Relaxed structures from a DFT study of interstitial Al in ZrSiO4 (I41/amd)

They can include metastable forms and reference structures, such as a clean host or a free molecule. Learned potentials proposed many of the starting structures, and made any amorphous part.

A periodic cell (AlO168Si42Zr42, charge -2, atomic moments summing to 0.7 μB), relaxed in r2SCAN:
253
Lattice="-13.2452 0 5.988 -6.6226 -13.2452 0 3.3113 3.3113 14.9701" pbc="T T T"
O -4.538 -8.26 0.315
Si -3.299 -4.951 0.755
O -6.657 -12.784 1.152
O -6.622 -10.351 1.157
O -9.924 -12.807 1.821
O -3.289 -6.17 1.824
O -3.297 -3.731 1.819
Si -6.631 -11.567 2.232
Si -6.594 -4.959 2.247
Zr -3.322 -1.652 2.248
O -7.846 -8.261 2.656
O -5.41 -8.252 2.654
O -1.238 -1.661 2.681
O -5.407 -1.646 2.669
O -12.019 -11.597 3.322
O -7.848 -11.553 3.299
O -7.818 -4.958 3.31
O -5.376 -4.959 3.317
Zr -9.919 -11.591 3.748
Si -6.627 -8.251 3.729
Si -6.626 -1.651 3.741
Zr -9.908 -4.973 3.751
Zr -3.266 -4.953 3.767
O -9.934 -9.502 4.161
O -9.928 -7.069 4.165
O -3.3 -7.031 4.174
O -9.925 -2.881 4.174
O -3.347 -2.865 4.156
O -3.322 -0.435 4.175
O -13.252 -9.502 4.809
O -6.644 -9.462 4.801
O -13.248 -7.066 4.821
O -6.615 -7.033 4.8
O -6.621 -2.873 4.808
O -6.628 -0.431 4.808
O -0.069 -0.361 4.804
Zr -13.239 -11.59 5.232
Si -9.93 -8.287 5.237
Zr -6.593 -4.955 5.234
Si -9.931 -1.658 5.244
Si -3.343 -1.661 5.245
Zr -6.58 -11.535 5.256
Zr -13.227 -4.974 5.262
O -17.782 -11.576 5.643
O -15.336 -11.569 5.643
O -8.692 -4.996 5.637
O -11.148 -11.6 5.664
O -8.709 -11.579 5.66
O -11.136 -4.995 5.655
O -4.513 -4.968 5.673
O -2.074 -4.952 5.655
O -15.337 -8.269 6.302
O -11.154 -8.293 6.3
O -8.708 -8.285 6.302
O -4.526 -8.286 6.294
O -11.159 -1.661 6.298
O -8.705 -1.653 6.301
O -4.565 -1.657 6.313
O -2.142 -1.712 6.315
Si -16.558 -11.579 6.711
Si -9.923 -11.606 6.733
Zr -13.238 -8.277 6.729
Zr -6.612 -8.257 6.729
Si -9.908 -4.992 6.716
Si -3.279 -4.991 6.741
Zr -6.635 -1.652 6.743
Zr -13.234 -1.64 6.727
Zr -0.047 -1.592 6.795
O -13.219 -10.367 7.143
O -6.62 0.442 7.147
O -6.645 -10.305 7.183
O -13.25 -6.174 7.166
O -6.617 -6.175 7.159
O -13.199 -3.734 7.186
O -6.612 -3.743 7.154
O 0.084 0.53 7.162
O -9.931 -10.389 7.806
O -16.561 -10.339 7.766
O -9.915 -6.218 7.775
O -3.296 -6.218 7.805
O -9.902 -3.765 7.75
O -3.322 -3.774 7.826
O -3.3 0.416 7.8
O -9.932 0.458 7.773
Si -13.227 -11.584 8.219
Si -6.608 -11.53 8.247
Zr -3.297 -8.373 8.202
Zr -9.912 -8.305 8.23
Zr -16.556 -8.243 8.22
Si -6.617 -4.957 8.231
Zr -3.316 -1.679 8.236
Si -13.23 -4.961 8.254
Zr -9.924 -1.67 8.263
O -14.456 -8.288 8.635
O -12.02 -8.262 8.642
O -7.818 -8.275 8.641
O -7.826 -1.675 8.641
O -12.046 -1.501 8.616
O -5.385 -8.271 8.66
O -5.402 -1.643 8.68
O -1.236 -1.643 8.709
O -18.645 -11.568 9.27
O -14.456 -11.553 9.266
O -12.012 -11.607 9.291
O -12 -5.029 9.312
O -7.836 -4.952 9.301
O -5.414 -4.962 9.314
O -14.439 -4.926 9.323
O -1.22 1.66 9.307
O 1.2 1.724 9.356
Zr -16.545 -11.494 9.671
Si -13.239 -8.282 9.714
Si -6.611 -8.265 9.725
Zr -9.921 -5.016 9.711
Zr -3.336 -4.994 9.733
Si -6.635 -1.648 9.742
Si -13.249 -1.535 9.697
Zr -3.306 1.636 9.731
Si 0.004 -1.656 9.753
O -10.068 -2.888 9.984
O -9.818 -0.373 10.034
O -16.567 -9.427 10.079
O -9.849 -7.15 10.077
O -9.92 -9.542 10.156
O -3.31 -7.065 10.156
O -3.323 -2.89 10.167
O -3.306 -0.448 10.161
O -12.995 -2.788 10.737
O -13.181 -9.501 10.774
O -6.632 -9.477 10.811
O -13.309 -7.093 10.805
O -6.624 -7.045 10.799
O -6.624 -2.865 10.818
O -6.676 -0.421 10.807
O 0.019 -0.435 10.826
Zr -13.255 -11.552 11.219
Si -16.547 -8.269 11.217
Si -9.938 -8.305 11.221
Si -3.316 -8.282 11.219
Zr -6.684 -4.954 11.237
Si -3.31 -1.666 11.231
Zr 0.004 1.667 11.23
Zr -13.11 -5.042 11.299
Al -11.19 -2.961 11.311
O -17.786 -11.376 11.609
O -15.253 -11.247 11.614
O -8.802 -4.97 11.635
Si -9.739 -0.551 11.649
O -4.568 -4.971 11.661
O -2.113 -4.965 11.669
O -4.521 1.634 11.658
O -2.08 1.643 11.658
O 2.089 1.651 11.678
O -11.203 -5.898 11.781
O -11.073 -1.437 12.221
O -11.133 -8.44 12.316
O -15.332 -8.314 12.288
O -8.715 -8.261 12.297
O -4.535 -8.28 12.296
O -2.088 -1.665 12.306
O -4.528 -1.645 12.304
O -8.681 -1.596 12.372
Si -10.121 -5.025 12.648
Si -9.879 1.482 12.641
Zr -13.23 -8.295 12.718
Zr -6.634 -8.269 12.721
Si -3.343 -4.963 12.722
Zr 0.008 -1.653 12.736
Zr -6.623 -1.65 12.745
Si -3.303 1.652 12.726
O -13.185 -10.36 13.171
O -6.621 -10.364 13.153
O -13.37 -6.257 13.221
O -6.661 -6.18 13.152
O -13.31 -3.814 13.153
O -6.65 -3.742 13.154
O -6.668 0.444 13.159
O 0.005 0.437 13.162
O -16.537 -10.462 13.776
O -9.901 -10.389 13.815
O -3.327 -6.182 13.795
O -10.04 -3.778 13.79
O -3.334 -3.742 13.797
O -3.299 0.428 13.798
O -9.856 -6.169 13.862
O -9.987 0.438 14.014
Zr -9.934 -8.266 14.214
Zr -3.319 -8.272 14.21
Si -13.305 -5.001 14.242
Si -6.647 -4.962 14.225
Zr -3.301 -1.65 14.223
Si -6.616 1.663 14.23
Si 0.008 1.662 14.225
Zr -9.916 -1.692 14.327
O -7.842 -8.292 14.648
O -5.408 -8.263 14.64
O -14.466 -8.335 14.655
O -12.016 -8.258 14.659
O -12.015 -1.669 14.68
O -7.831 -1.688 14.701
O -1.208 -1.653 14.653
O -5.391 -1.647 14.656
O -14.494 -4.959 15.345
O -12.066 -5.003 15.302
O -5.413 -4.968 15.282
O -7.844 -4.934 15.318
O -5.387 1.631 15.295
O -7.814 1.671 15.325
O -1.209 1.656 15.3
O 1.229 1.664 15.294
Si -13.245 -8.286 15.718
Si -6.623 -8.277 15.717
Zr -9.953 -4.996 15.693
Zr -3.322 -4.957 15.709
Si -6.596 -1.66 15.743
Zr -9.934 1.651 15.722
Zr -3.306 1.661 15.715
O -16.563 -9.503 16.138
O -9.929 -9.503 16.147
O -3.297 -2.866 16.14
O -3.288 -0.431 16.142
O -9.928 -7.065 16.161
O -9.926 -2.901 16.175
O -9.917 -0.464 16.225
O -13.22 -9.501 16.798
O -13.267 -7.068 16.796
O -6.631 -7.055 16.783
O -13.238 -2.874 16.813
O -6.584 -2.878 16.812
O -6.607 -0.441 16.81
Si -9.928 -8.288 17.221
Zr -13.263 -4.969 17.221
Zr -6.634 -4.97 17.216
Zr -6.621 1.654 17.221
Si -9.921 -1.691 17.263
O -11.168 -4.973 17.645
O -8.718 -4.972 17.649
O -4.531 1.654 17.64
O -8.701 1.653 17.663
O -15.343 -8.292 18.283
O -11.151 -8.282 18.286
O -11.143 -1.692 18.326
O -8.697 -1.697 18.321
Zr -13.245 -8.28 18.704
Si -9.943 -4.97 18.709
Si -9.928 1.647 18.72
O -13.256 -6.184 19.136
O -13.251 -3.742 19.142
O -6.619 2.875 19.141
O -9.928 0.426 19.792
O -9.932 2.872 19.788
Si -13.25 -4.964 20.206
O -12.013 -1.642 20.645

A periodic cell (AlO168Si42Zr42, atomic moments summing to 0.8 μB), relaxed in r2SCAN:
253
Lattice="-13.2452 0 5.988 -6.6226 -13.2452 0 3.3113 3.3113 14.9701" pbc="T T T"
O -4.545 -8.261 0.326
Si -3.34 -4.969 0.783
O -6.629 -12.805 1.161
O -6.634 -10.369 1.163
O -9.929 -12.833 1.813
O -3.327 -6.186 1.849
O -3.328 -3.747 1.845
Si -6.631 -11.586 2.235
Si -6.602 -4.962 2.254
Zr -3.296 -1.663 2.255
O -7.847 -8.278 2.676
O -5.407 -8.273 2.674
O -5.346 -1.652 2.689
O -1.203 -1.648 2.675
O -12.021 -11.579 3.297
O -7.846 -11.597 3.313
O -5.399 -4.963 3.34
O -7.837 -4.936 3.313
Zr -9.94 -11.613 3.739
Si -6.628 -8.266 3.745
Zr -9.841 -5.074 3.837
Zr -3.306 -4.964 3.767
Si -6.569 -1.626 3.755
O -9.932 -2.924 4.147
O -9.892 -9.547 4.184
O -9.992 -7.121 4.193
O -3.313 -7.049 4.175
O -3.289 -2.878 4.186
O -3.292 -0.442 4.177
O -6.625 -9.486 4.815
O -13.245 -9.4 4.79
O -6.633 -7.04 4.813
O -6.6 -2.858 4.821
O -6.596 -0.404 4.82
O 0.008 -0.424 4.814
O -13.194 -7.058 5.05
Zr -6.643 -11.58 5.221
Zr -13.247 -11.487 5.205
Si -9.936 -1.693 5.224
Si -9.938 -8.341 5.264
Zr -6.591 -4.947 5.26
Si -3.298 -1.657 5.253
Zr -13.291 -4.961 5.392
O -15.337 -11.573 5.649
O -17.782 -11.604 5.66
O -11.162 -11.585 5.657
O -8.725 -11.609 5.666
O -11.148 -4.968 5.679
O -8.704 -5.015 5.698
O -4.522 -4.957 5.678
O -2.087 -4.961 5.685
O -15.359 -8.293 6.342
O -8.706 -8.279 6.317
O -4.536 -8.259 6.308
O -11.165 -1.694 6.292
O -8.718 -1.688 6.302
O -4.522 -1.657 6.319
O -2.082 -1.65 6.328
O -11.133 -8.341 6.357
Si -16.555 -11.593 6.721
Si -9.948 -11.597 6.735
Zr -6.625 -8.269 6.735
Zr -6.617 -1.624 6.725
Zr -13.246 -8.29 6.753
Si -9.937 -4.979 6.766
Si -3.304 -4.952 6.752
Zr -13.24 -1.634 6.756
O -13.25 -10.374 7.147
O -6.656 -10.36 7.149
O -0.027 0.446 7.146
O -6.599 -6.178 7.167
O -13.243 -3.73 7.212
O -6.617 -3.739 7.16
O -6.631 0.441 7.157
O -13.26 -6.161 7.256
O -16.569 -10.377 7.8
O -9.932 -10.383 7.814
O -9.951 -6.196 7.832
O -3.314 -6.174 7.818
O -9.928 -3.752 7.82
O -3.311 -3.737 7.822
O -9.928 0.427 7.788
O -3.332 0.431 7.811
Si -13.255 -11.591 8.223
Si -6.68 -11.582 8.212
Zr -16.559 -8.28 8.236
Zr -9.938 -8.292 8.245
Zr -3.307 -8.241 8.222
Si -6.612 -4.956 8.236
Zr -9.924 -1.657 8.228
Zr -3.307 -1.65 8.245
Si -13.244 -4.94 8.303
O -14.476 -8.281 8.68
O -12.024 -8.282 8.681
O -7.839 -8.273 8.656
O -5.395 -8.29 8.662
O -1.215 -1.658 8.681
O -12.016 -1.643 8.658
O -7.842 -1.646 8.653
O -5.401 -1.646 8.657
O -18.654 -11.588 9.283
O -14.473 -11.581 9.295
O -12.041 -11.58 9.305
O -7.834 -4.965 9.303
O -5.395 -4.955 9.312
O -12.016 -4.933 9.349
O -1.253 1.649 9.305
O 1.168 1.671 9.277
O -14.469 -4.929 9.355
Zr -16.566 -11.584 9.7
Si -13.25 -8.272 9.741
Si -6.621 -8.279 9.727
Zr -9.923 -4.969 9.747
Zr -3.299 -4.953 9.748
Si -13.231 -1.647 9.739
Si -6.622 -1.648 9.724
Si 0.017 -1.647 9.742
Zr -3.338 1.651 9.731
O -16.569 -9.49 10.147
O -9.937 -0.427 10.149
O -9.933 -9.505 10.158
O -9.927 -7.063 10.164
O -3.308 -7.052 10.154
O -9.924 -2.868 10.156
O -3.323 -2.869 10.164
O -3.317 -0.433 10.167
O -13.251 -9.492 10.814
O -6.632 -9.502 10.797
O -13.246 -7.05 10.812
O -6.616 -7.061 10.798
O -13.236 -2.863 10.813
O -6.624 -2.867 10.8
O -6.626 -0.43 10.802
O 0.002 -0.431 10.818
Zr -13.259 -11.581 11.226
Si -16.561 -8.273 11.224
Si -9.933 -8.285 11.229
Si -3.304 -8.27 11.223
Zr -6.609 -4.968 11.221
Si -3.314 -1.653 11.238
Si -9.934 -1.645 11.227
Zr -0.041 1.652 11.229
Zr -13.237 -4.957 11.256
O -17.8 -11.553 11.604
O -15.35 -11.559 11.619
O -8.7 -4.968 11.645
O 2.053 1.695 11.627
O -11.142 -4.974 11.655
O -4.526 -4.967 11.655
O -2.089 -4.945 11.659
O -4.549 1.647 11.661
O -2.109 1.648 11.657
O -15.343 -8.272 12.297
O -11.153 -8.29 12.299
O -8.711 -8.291 12.298
O -4.53 -8.282 12.287
O -11.157 -1.652 12.295
O -2.089 -1.669 12.304
O -8.713 -1.637 12.297
O -4.533 -1.65 12.313
Si -16.582 -11.559 12.663
Zr -13.246 -8.276 12.724
Zr -6.622 -8.285 12.717
Si -9.919 -4.963 12.718
Si -3.307 -4.959 12.728
Zr -6.632 -1.658 12.708
Zr 0.01 -1.66 12.742
Zr -13.24 -1.644 12.73
Si -3.328 1.643 12.73
O -6.631 -10.38 13.148
O -6.614 -6.196 13.136
O -6.591 -3.752 13.14
O -13.262 -10.373 13.15
O -13.255 -6.177 13.15
O -13.239 -3.736 13.152
O -6.664 0.426 13.162
O 0.01 0.429 13.159
O -16.595 -10.34 13.746
O -9.983 0.468 13.718
O -9.937 -10.382 13.798
O -9.917 -6.196 13.779
O -3.308 -6.184 13.794
O -9.925 -3.748 13.779
O -3.322 -3.744 13.807
O -3.31 0.423 13.798
Zr -9.932 -8.302 14.211
Zr -3.307 -8.262 14.209
Si -13.249 -4.957 14.222
Si -6.609 -4.978 14.207
Zr -3.3 -1.657 14.227
Zr -9.948 -1.638 14.235
Si -6.645 1.655 14.229
Si 0.001 1.651 14.228
O -14.469 -8.266 14.631
O -12.031 -8.256 14.632
O -7.832 -8.296 14.634
O -5.395 -8.306 14.629
O -7.835 -1.764 14.633
O -12.027 -1.611 14.639
O -1.224 -1.667 14.657
O -5.386 -1.641 14.682
O -12.019 -4.971 15.271
O -7.836 -4.975 15.267
O -5.397 -4.987 15.286
O -14.466 -4.943 15.292
O -5.396 1.643 15.272
O -1.214 1.642 15.297
O -7.867 1.682 15.305
O 1.229 1.66 15.293
Zr -10.031 1.721 15.579
Si -6.612 -8.311 15.703
Si -13.25 -8.237 15.706
Zr -9.933 -5.043 15.677
Zr -3.317 -4.964 15.728
Si -6.62 -1.777 15.695
Zr -3.297 1.653 15.73
O -9.984 -2.873 16.039
O -9.817 -0.314 15.997
O -16.523 -9.497 16.146
O -9.923 -9.514 16.139
O -9.928 -7.107 16.08
O -3.309 -2.874 16.16
O -3.287 -0.438 16.15
O -13.225 -9.419 16.799
O -6.585 -7.097 16.775
O -13.294 -7.024 16.775
O -13.188 -2.87 16.799
O -6.581 -2.929 16.821
O -6.867 -0.512 16.756
Si -9.931 -8.282 17.199
Zr -13.221 -4.978 17.219
Zr -6.641 -5.046 17.21
Al -8.593 -0.279 17.176
Zr -6.527 1.749 17.214
O -11.199 -5.207 17.616
O -8.664 -5.186 17.611
O -4.442 1.675 17.629
Si -10.035 -2.699 17.652
O -8.768 1.407 17.715
O -8.733 -1.674 18.234
O -15.339 -8.278 18.291
O -11.148 -8.258 18.271
O -11.156 -1.727 18.37
Si -9.93 -4.767 18.643
Zr -13.239 -8.265 18.702
Si -10.048 1.642 18.745
O -13.293 -6.198 19.156
O -13.204 -3.754 19.151
O -6.619 2.866 19.151
O -10.018 0.417 19.807
O -9.928 2.876 19.766
Si -13.249 -4.976 20.221
O -12.04 -1.643 20.695

A periodic cell (AlO168Si42Zr42, charge +2, atomic moments summing to 0.8 μB), relaxed in r2SCAN with forces of up to 0.12 eV/Å left:
253
Lattice="-13.2452 0 5.988 -6.6226 -13.2452 0 3.3113 3.3113 14.9701" pbc="T T T"
O -4.532 -8.293 0.334
Si -3.31 -4.954 0.745
O -6.754 -10.328 1.139
O -6.75 -12.795 1.184
O -9.919 -12.803 1.825
O -3.306 -6.172 1.819
O -3.324 -3.74 1.823
Si -6.754 -11.493 2.226
Zr -3.362 -1.657 2.25
Si -6.628 -4.953 2.256
O -7.843 -8.275 2.681
O -5.404 -8.294 2.659
O -1.234 -1.696 2.662
O -5.429 -1.645 2.679
O -12.025 -11.598 3.314
O -7.845 -4.955 3.331
O -5.404 -4.97 3.324
O -7.825 -11.524 3.395
Zr -9.959 -11.584 3.744
Si -6.616 -8.289 3.743
Zr -3.31 -4.956 3.748
Zr -9.939 -4.966 3.76
Si -6.646 -1.661 3.752
O -9.942 -9.508 4.164
O -9.937 -7.065 4.169
O -3.318 -7.054 4.164
O -3.321 -2.87 4.161
O -10.028 -2.847 4.233
O -3.298 -0.429 4.165
O -13.242 -9.522 4.806
O -6.568 -9.541 4.786
O -13.249 -7.085 4.809
O -6.621 -7.079 4.824
O -6.613 -2.879 4.824
O -6.639 -0.436 4.82
O -0.021 -0.393 4.802
Zr -13.229 -11.598 5.233
Si -9.934 -8.288 5.238
Zr -13.243 -5.017 5.224
Zr -6.619 -4.975 5.242
Si -3.289 -1.653 5.235
Zr -6.677 -11.588 5.327
Si -9.928 -1.601 5.264
O -15.36 -11.526 5.585
O -11.162 -11.603 5.665
O -8.734 -11.594 5.687
O -11.156 -5.013 5.665
O -8.715 -4.979 5.668
O -4.525 -4.972 5.665
O -2.086 -4.955 5.656
O -17.881 -11.813 6.051
O -15.339 -8.283 6.3
O -11.153 -8.3 6.31
O -8.705 -8.31 6.3
O -4.54 -8.266 6.318
O -8.702 -1.699 6.323
O -2.059 -1.667 6.292
O -4.507 -1.649 6.307
O -11.154 -1.397 6.375
Zr -13.246 -8.301 6.733
Zr -6.622 -8.267 6.745
Si -9.936 -5.021 6.735
Si -3.302 -4.969 6.735
Zr -13.432 -1.797 6.666
Zr -6.574 -1.671 6.736
Si -9.954 -11.605 6.754
Si -16.43 -11.493 6.754
O -13.264 -10.392 7.161
O -6.637 -10.378 7.17
O -13.253 -6.23 7.158
O -6.626 -6.188 7.164
O -13.207 -3.808 7.158
O -6.605 -3.754 7.161
O -6.644 0.428 7.158
O -0.007 0.439 7.173
Al -11.59 0.109 7.486
O -9.951 -10.387 7.817
O -16.431 -10.329 7.843
O -9.923 -6.234 7.807
O -3.305 -6.189 7.808
O -9.968 -3.808 7.811
O -3.302 -3.749 7.806
O -3.313 0.419 7.814
O -9.808 0.451 7.799
Si -13.233 -11.605 8.238
Zr -9.935 -8.308 8.235
Zr -3.312 -8.276 8.234
Zr -16.55 -8.234 8.236
Si -13.239 -5.019 8.235
Si -6.617 -4.97 8.239
Zr -3.268 -1.666 8.236
Zr -9.75 -1.794 8.305
Si -0.01 1.654 8.255
O -1.192 -1.661 8.649
O -12.026 -1.398 8.597
O -14.469 -8.28 8.661
O -12.028 -8.301 8.656
O -7.84 -8.286 8.654
O -5.401 -8.274 8.663
O -7.727 -1.676 8.667
O -5.331 -1.653 8.665
O -18.548 -11.814 8.92
O -14.448 -11.606 9.327
O -12.019 -11.604 9.306
O -14.461 -4.975 9.302
O -12.02 -5.013 9.304
O -7.841 -4.959 9.306
O -5.397 -4.977 9.31
O -1.23 1.651 9.317
O 1.21 1.66 9.314
Si -13.246 -8.287 9.729
Si -6.624 -8.28 9.731
Zr -9.93 -5.016 9.741
Zr -3.305 -4.969 9.727
Si 0.021 -1.655 9.728
Si -13.253 -1.602 9.707
Zr -3.313 1.639 9.742
Zr -16.477 -11.556 9.778
Si -6.528 -1.66 9.754
O -9.889 -0.442 10.148
O -16.584 -9.494 10.167
O -9.936 -9.516 10.157
O -9.933 -7.082 10.153
O -3.275 -7.059 10.168
O -9.905 -2.896 10.183
O -3.29 -2.883 10.16
O -3.287 -0.444 10.164
O -13.151 -2.847 10.738
O -13.253 -9.506 10.802
O -6.626 -9.498 10.805
O -13.246 -7.063 10.799
O -6.63 -7.061 10.804
O -6.57 -2.879 10.818
O -6.58 -0.436 10.816
O 0.012 -0.439 10.802
Si -16.569 -8.266 11.234
Si -9.944 -8.298 11.226
Si -3.284 -8.28 11.235
Zr -13.236 -4.967 11.211
Zr -6.615 -4.969 11.233
Si -9.91 -1.651 11.238
Si -3.295 -1.664 11.233
Zr -6.605 1.653 11.249
Zr -0.014 1.652 11.231
O -17.794 -11.595 11.593
O -11.147 -4.977 11.644
O -2.083 -4.959 11.645
O 2.074 1.657 11.649
O -15.354 -11.577 11.659
O -8.708 -4.986 11.651
O -4.524 -4.97 11.654
O -4.537 1.648 11.651
O -2.104 1.653 11.659
O -15.345 -8.277 12.295
O -11.164 -8.285 12.293
O -8.726 -8.285 12.3
O -4.525 -8.269 12.293
O -8.694 -1.653 12.309
O -4.515 -1.66 12.307
O -2.08 -1.664 12.308
O -11.142 -1.636 12.291
Si -16.594 -11.587 12.718
Zr -13.253 -8.275 12.713
Zr -6.654 -8.279 12.706
Si -9.93 -4.97 12.722
Si -3.301 -4.956 12.717
Zr -13.218 -1.666 12.719
Zr -6.607 -1.658 12.741
Zr 0.004 -1.662 12.723
Si -3.324 1.655 12.729
O -6.667 -10.368 13.143
O -13.247 -6.182 13.134
O -13.238 -3.744 13.122
O -0.048 0.432 13.142
O -13.256 -10.37 13.151
O -6.617 -6.193 13.154
O -6.625 -3.749 13.151
O -6.634 0.439 13.153
O -16.603 -10.367 13.786
O -9.964 -10.369 13.795
O -9.935 -6.187 13.795
O -3.289 -6.185 13.785
O -9.928 -3.744 13.787
O -3.305 -3.744 13.801
O -9.967 0.439 13.786
O -3.332 0.436 13.8
Zr -9.947 -8.28 14.211
Zr -3.398 -8.246 14.175
Si -13.242 -4.962 14.205
Si -6.624 -4.968 14.222
Zr -9.919 -1.656 14.224
Zr -3.308 -1.643 14.224
Si -6.647 1.658 14.225
Si -0.096 1.655 14.205
O -14.469 -8.279 14.631
O -12.028 -8.274 14.632
O -7.857 -8.283 14.644
O -5.427 -8.289 14.626
O -12.011 -1.658 14.637
O -1.219 -1.659 14.648
O -7.835 -1.645 14.661
O -5.399 -1.647 14.659
O -14.458 -4.959 15.283
O -12.026 -4.959 15.282
O -7.841 -4.969 15.296
O -5.402 -4.955 15.293
O 1.103 1.643 15.291
O -7.866 1.656 15.297
O -5.435 1.654 15.307
O -1.294 1.665 15.292
Si -13.249 -8.278 15.691
Si -6.644 -8.279 15.714
Zr -9.935 -4.968 15.709
Zr -3.321 -4.92 15.714
Si -6.618 -1.648 15.734
Zr -9.952 1.656 15.718
Zr -3.357 1.657 15.722
O -9.939 -9.502 16.136
O -9.924 -7.059 16.133
O -9.931 -2.879 16.139
O -9.931 -0.433 16.146
O -16.533 -9.498 16.153
O -3.313 -2.862 16.152
O -3.316 -0.427 16.152
O -13.25 -9.493 16.776
O -13.242 -7.064 16.777
O -6.612 -7.063 16.789
O -13.235 -2.876 16.787
O -6.615 -2.868 16.804
O -6.624 -0.431 16.818
Si -9.921 -8.28 17.194
Zr -13.248 -4.953 17.199
Zr -6.626 -4.959 17.214
Si -9.932 -1.66 17.212
Zr -6.65 1.647 17.223
O -11.166 -4.996 17.64
O -8.718 -4.978 17.635
O -8.726 1.675 17.648
O -4.565 1.644 17.663
O -15.328 -8.286 18.346
O -11.142 -8.282 18.261
O -11.152 -1.676 18.285
O -8.716 -1.668 18.29
Zr -13.198 -8.276 18.621
Si -9.939 -4.99 18.703
Si -9.954 1.66 18.704
O -13.247 -3.767 19.129
O -6.603 2.919 19.15
O -13.303 -6.23 19.163
O -9.959 0.414 19.758
O -9.978 2.869 19.794
Si -13.255 -4.979 20.206
O -12.022 -1.647 20.634

A periodic cell (AlO64Si16Zr16, charge -3), relaxed in r2SCAN with forces of up to 0.18 eV/Å left:
97
Lattice="6.6226 -6.6226 5.988 6.6226 6.6226 5.988 -6.6226 -6.6226 5.988" pbc="T T T"
O 1.201 -1.529 2.643
O -1.226 -1.749 2.715
Si 0.023 -1.628 3.73
Zr 3.303 1.825 3.732
O 3.313 -2.878 3.985
O 3.364 -0.356 4.074
O 0.36 -2.855 4.796
O -0.046 -0.454 4.843
Al 2.195 -3.089 5.251
Zr 0.531 -5.142 5.408
O 4.557 1.955 5.628
O -4.562 -4.966 5.709
O -2.061 -4.963 5.665
O 4.423 -4.905 5.697
Si 3.452 -0.596 5.675
O 2.021 1.783 5.658
O 2.137 -1.616 6.262
O 4.545 -1.616 6.377
Si 2.992 -5.082 6.659
Si -3.28 -4.986 6.716
Si 3.317 1.441 6.69
Zr 6.577 4.971 6.726
Zr -0.057 -1.632 6.788
Zr 6.617 -1.64 6.756
O 6.562 -6.18 7.147
O -0.004 -3.717 7.147
O 6.527 0.454 7.108
O 6.609 -3.729 7.194
O 6.695 2.894 7.181
O -0.025 -6.261 7.285
O -3.292 -6.18 7.807
O -3.312 -3.742 7.805
O 3.303 2.751 7.781
O 3.253 -6.232 7.864
O 3.324 -3.785 7.86
O 3.212 0.397 8.04
Zr 3.276 -8.408 8.19
Si 6.606 -4.973 8.228
Si 0.011 -4.942 8.226
Si 6.583 1.644 8.233
Zr -3.301 -8.3 8.281
Zr 3.354 -1.753 8.375
O -1.146 -1.792 8.588
O -1.211 -8.317 8.668
O 1.211 -8.33 8.713
O 1.245 -1.661 8.673
O 5.424 -1.668 8.698
O 7.843 -1.582 8.67
O 7.843 1.47 9.228
O 5.341 1.689 9.217
O 5.411 -5 9.314
O 7.837 -4.985 9.281
O -1.229 -4.88 9.284
O 1.199 -4.919 9.325
Zr 3.31 -5.03 9.681
Si 0.009 -1.648 9.727
Zr 9.927 1.531 9.706
Si -0.026 -8.285 9.758
Si 6.64 -1.671 9.761
Zr 3.361 1.624 9.774
O 10.464 -0.541 9.893
O 3.279 -9.521 10.141
O 3.315 -7.089 10.158
O 3.315 -2.929 10.223
O 9.754 -2.726 10.158
O 3.334 -0.5 10.242
O -0.061 -7.034 10.788
O 6.599 -2.921 10.781
O 0.011 -2.836 10.822
O -0.018 -0.416 10.775
O -0.023 -9.475 10.857
O 6.591 -0.513 10.878
Zr -0.09 -11.566 11.245
Si 3.292 -8.309 11.206
Zr 6.625 -4.955 11.231
Zr -0.028 -4.922 11.215
Si 9.835 -1.362 11.221
Si 3.303 -1.707 11.3
O 9.05 0.321 11.39
O 2.07 -5.008 11.612
O 4.533 -5.011 11.628
O 4.546 -8.348 12.246
O 2.078 -8.292 12.278
O 2.052 -1.667 12.316
O 11.095 -1.543 12.305
O 8.679 -1.848 12.357
O 4.525 -1.725 12.351
Si 3.294 -4.99 12.674
Zr 6.619 -1.699 12.769
O 6.642 -6.202 13.204
O 6.581 -3.772 13.157
O 3.305 -6.248 13.685
O 3.281 -3.772 13.713
Zr 3.344 -8.287 14.215
Si 6.641 -4.956 14.26
O 5.413 -4.919 15.309
O 7.828 -4.929 15.348
